DFT results

According to PBEsol, rhombohedral ZrSiC2 in R3m has a volume of 13.2 Å3/atom. At the r²SCAN level, SrAgZnGa in Cm shows a volume of 23.7 Å3/atom. At the PBEsol level, purple plague (AuAl2) shows a volume of 18.1 Å3/atom. As measured, it has a volume of 18.00 Å³/atom (diffraction). According to r²SCAN, tetragonal Y3IrZn2 in P4/mmm has a volume of 21.7 Å3/atom. According to PBEsol, B33 ZrAl has a volume of 19.2 Å3/atom. At the HSE03+SOC level, hexagonal Zr2GeN in P63/mmc shows a volume of 15.7 Å3/atom. At the r²SCAN level, LaCuO3 in R-3c shows a volume of 11.5 Å3/atom. Experimentally, it has a volume of 11.54 Å³/atom (diffraction). According to LDA, tetragonal PbGe3 in I-42d has a volume of 26.5 Å3/atom. At the MS-B86bl level, rhombohedral ordered TaSi1.5Ge0.5C2 in R3m (pressurized to 6 GPa) shows a volume of 13.2 Å3/atom. According to r²SCAN, Na3Ba3AsSb2 in P-62m has a volume of 34.0 Å3/atom. According to EAM (force field), PtCu3 in Pm-3m has a volume of 11.8 Å3/atom. At the PBEsol level, GdSnC in P4/nmm shows a volume of 20.7 Å3/atom.